RuCo₃Si₄ (R3) by PBEsol => length of lattice vector a 6.319 Å, c lattice constant 7.797 Å
antifluorite Mg2Ge (Fm-3m), (111) surface, 11.0 Å film by PW91 (remark: doubtful: it includes the strain energy of another functional's geometry) => surface energy γ 0.6 J/m²
CoPt, film, in (11-20) orientation,, roughly 8 Å in thickness, a {110} face of the cubic parent, outermost cobalt substituted with nickel by LDA => electron work function 5.3 eV
TiTaNbC₃ (I4mm) by LDA => near-Fermi-level density of states (DOS, window half-width ≈ 0.4 eV) 0.317 states/eV per atom
Fe4Co (C2/m), (100) surface, 11.4 Å film by PBEsol => mean NN distance 2.376 Å, film thickness t from the outermost nuclear positions 10.13 Å, shortest interatomic distance d_min 2.312 Å
AlBN2 (Cm), (010) surface, 6.7 Å film by PBE => surface energy γ 1.9 J/m²
HfZrS₄ (C2/m), freestanding sheet, N = 2 layers by PBE0@PBE => electron affinity χ 4.6 eV
lonsdaleite elemental silicon (10-10) surface, 13.3 Å film with H-terminated surfaces by PBE => surface energy referenced to the bulk and molecular H₂ 0.144 J/m²
Ge₃Si (R-3m), neutral antisite Ge on the Si sublattice, supercell of 32 atoms by PBE => calculated maximum bandgap in the neighbourhood of the Fermi energy 0.201 eV, calculated HOMO-LUMO gap 0.201 eV
SnO2 (P3121) by HSE06+D3(BJ) => calculated E_gap 3.4 eV [experimental value: SnO2 (tetragonal, P42/mnm): band gap 3.6 eV]
W₅Mo₂ (001) surface (C2/m), 15.8 Å thick film by PBE => near-Fermi-level density of states (DOS, window half-width ≈ 0.2 eV) 0.673 states/eV per atom
Nb₄CN (P2₁/m) by MS2 (remark: doubtful: it includes the strain energy of another functional's geometry) => E_form -0.7 eV per atom
β-LiAg (110) surface (Pm-3m), 13.2 Å thick film by PBE (remark: doubtful) => near-Fermi-level density of states (DOS, window half-width ≈ 0.2 eV) 0.312 states/eV per atom
MgZnO₂ (P-4m2), neutral vacant Zn site, supercell of 32 atoms by PBEsol => average outward relaxation of the first-neighbor shell around the defect 0.241 Å, maximum displacement of a host atom from its unrelaxed position 0.245 Å
Na₂Cd₃Se₂S₂ (Cmm2) by PBEsol => hole conductivity effective mass (directional harmonic mean) 0.360 m_e, mixing enthalpy with respect to P-43m Na₂Cd₃S₄ and P-43m Na₂Cd₃Se₄ 0.095 meV per atom
VBr₃ (vanadium tribromide) (R-3), freestanding sheet, N = 2 layers by HSE06 => magnetization M 0.5 Bohr magnetons per atom
Li2TaNbO6 (R3) by r2SCAN => calculated maximum bandgap in the neighbourhood of the Fermi energy 3.936 eV, calculated HOMO-LUMO gap 3.936 eV
VFeB₂ (Amm2), Al substituting for Fe, 1 out of 7 by PBE => near-Fermi-level density of states (DOS, window half-width ≈ 0.4 eV) 0.547 states/eV per atom, spin polarization ratio near the Fermi energy -6.62 %, net spin magnetic moment per cell 10.85 μ_B, max. atomic spin moment ms 1.742 μ_B
Cr₂Br₃Cl₃, freestanding sheet by PBE+rVV10L+U (remark: doubtful) => electron affinity χ 4.6 eV
FePd (iron palladium) (P6₃/mmc) by LDA => near-Fermi-level density of states (DOS, window half-width ≈ 0.4 eV) 0.909 states/eV per atom, spin polarization ratio near the Fermi energy -59.67 %, max. atomic spin moment ms 2.861 μ_B [experimental value: FePd (CuAuI type, P4/mmm): ordered moment 2.85 μB (for Fe)]
NaBi (P4/mmm), neutral O in an interstitial position, supercell of 32 atoms by r2SCAN+D3(BJ) => near-Fermi-level density of states (DOS, window half-width ≈ 0.4 eV) 0.344 states/eV per atom
HfZrCN (P3m1), neutral antisite C on the N sublattice, 36-atom supercell, referenced to the pure elements by PBEsol => energy of formation 2.3 eV
B1 calcium monotelluride (110) surface, 6.7 Å thick film by LDA => electron affinity χ 3.3 eV [experimental value: CaTe (Fm-3m): electron affinity 3.53 eV (temperature dependence of conductivity and thermionic emission)]
Pd₂SnGe (100) surface (Pmn2₁), 7.1 Å thick film by LDA (remark: doubtful) => near-Fermi-level density of states (DOS, window half-width ≈ 0.2 eV) 0.430 states/eV per atom